DFT results

Formula, Space group, System, observed, Theory, Remark, Result
InBNAs, "P3m1, trigonal", -, -, LDA, doubtful: the cell's symmetry or starting geometry may have kept it from a lower structure, density of states within about 0.4 eV of the Fermi level 0.252 states/eV per atom
wurtzite zinc telluride, -, -, volume = 27.59 Å³/atom (diffraction), PBE, -, volume 29 Å³ per atom
SrPbTi2O6, "I4mm, tetragonal", -, -, PBE, -, formation energy -2.7 eV per atom
PtPdS4, "P2/m, monoclinic", -, -, LDA, -, density of states within about 0.2 eV of the Fermi level 0.232 states/eV per atom
As3InS3Se3, "R3m, rhombohedral", -, -, PBE+D3(BJ), -, volume 22 Å³ per atom
In2AsSb, "P-4m2, tetragonal", -, -, PBEsol, -, lowest optical phonon at the zone centre (negative if imaginary) 41.42 cm⁻¹
MgAgP, P-62m, -, -, PBE, -, elastic constant C44 11.78 GPa
TaMoS2Se2, "P-6m2, hexagonal", (0001) plane strained biaxially by -1.2%, -, PBE+D3(BJ), -, lattice constant a 3.250 Å; lattice constant c 12.35 Å; density 7.332 g/cm³; mean distance to the nearest neighbour 2.488 Å; shortest distance from Mo to its first shell of neighbours 2.520 Å; longest distance from Mo to its first shell of neighbours 2.520 Å